Calculated properties

| compound | space group | case | method | remark | result | experimental value |
|---|---|---|---|---|---|---|
| strontium silver gallium nitride (SrAgGaN) | #129 | on the lattice of SrCuGaN | GGA-PBEsol | doubtful | density of states within about 0.2 eV of the Fermi level 0.216 states/eV per atom | - |
| Si4S7O | #1 | - | MACE-MPA-0 (machine-learned potential) | - | lowest optical phonon at the zone centre (negative if imaginary) 38.64 cm⁻¹ | - |
| stannite-type Cu2CoSnS4 | - | - | PET-OMat-S (machine-learned potential) | not the ground state | volume 19.8 Å³/atom | volume = 19.63 Å³/atom (diffraction) |
| rubidium lithium rhodium bromide (Rb2LiRhBr6) | #164 | +2% uniaxial strain along [11-20] | GGA-PBEsol | without LO-TO splitting | top optical phonon 290 cm-1 | - |
| CsGaSbH | #156 | - | GGA-PBEsol | - | volume 27.4 Å³/atom | - |
| MgSnSeO6 | P312 | - | v2-sregTM | - | mean electron mass 0.34 m_e | - |
| magnesium cadmium mercury telluride (Mg2Cd2HgTe5) | #160 | - | PET-OMat-S (machine-learned potential) | without LO-TO splitting | top optical phonon 261 cm-1 | - |
| chalcopyrite ZnSiP2 | I-42d | -1% uniaxial strain along [110] | GGA-PBEsol | - | lowest optical phonon at the zone centre (negative if imaginary) 99.80 cm⁻¹ | - |
| Mo-Cu-Al compound Mo2CuAl5 | #123 | - | LDA | - | calculated band gap 0.00 eV | - |
| scandium vanadium nitride (ScV2N) | #65 | - | r²SCAN | - | density 5.090 g/cm³; mean distance to the nearest neighbour 2.045 Å; lattice constant a 4.489 Å; lattice constant b 8.026 Å; lattice constant c 2.913 Å; mean distance from the V site to its 2 nearest neighbours 1.978 Å | - |
| lanthanum silver silicide (LaAg3Si2) | #65 | - | HISS+SOC | - | calculated band gap 0.00 eV | - |
| gallium tin oxide (GaSnO3) | #162 | - | HLE16 | - | calculated band gap 1.86 eV | - |
| indium telluride (In2Te3) | #109 | - | B3PW91 | - | calculated smallest direct gap 2.357 eV | In2Te3 (F-43m): smallest direct gap = 1.14 eV (298 K) |
| Mo-Rh-Co compound Mo3Rh2Co | #187 | at 8 GPa | r²SCAN | - | lattice constant a 2.705 Å; lattice constant c 12.96 Å; density 11.18 g/cm³; mean distance to the nearest neighbour 2.644 Å; shortest distance from Rh to its first shell of neighbours 2.703 Å; longest distance from Rh to its first shell of neighbours 2.708 Å | - |
| YCuMnGe2 | I-4m2 | +0.75% uniaxial strain along [110] | MACE-MPA-0 (machine-learned potential) | - | lowest optical phonon at the zone centre (negative if imaginary) 93.32 cm⁻¹ | - |
| zinc-blende MgS | - | - | B1WC | - | calculated band gap 4.43 eV | - |
| W-Nb compound WNb5 | #65 | - | GGA-PBEsol | - | density 10.47 g/cm³; mean distance to the nearest neighbour 2.796 Å; lattice constant a 4.592 Å; lattice constant b 9.765 Å; lattice constant c 4.585 Å; mean distance from the W site to its 8 nearest neighbours 2.798 Å | - |
| BSi2P | #122 | - | HSE | - | calculated band gap 0.97 eV | - |
| ScZrRuRh | F-43m | - | PET-OMat-S (machine-learned potential) | - | energy of formation -0.79 eV/atom | - |
| BiSBr | #11 | - | DD-RSH-CAM | - | calculated smallest direct gap 2.946 eV | BiSBr (Pnma): smallest direct gap = 2.03 eV (film, photothermal deflection spectroscopy) |
| Sn2Ge2STe3 | R3m | - | r²SCAN | - | volume 28.7 Å³/atom | - |
| sodium lithium thallium iodide (NaLi2TlI4) | #65 | - | LDA | - | hole mass (harmonic mean over directions) 0.906 m_e; highest zone-centre vibration of the computed cell 215.1 cm⁻¹ | - |
| Zr-In compound Zr3In | #47 | - | PET-OMat-S (machine-learned potential) | - | volume 22.7 Å³/atom | Zr3In (Pm-3m): volume = 22.18 Å³/atom (diffraction) |
| Pt3Cd | Pm-3m | - | HSE | - | volume 16.0 Å³/atom | - |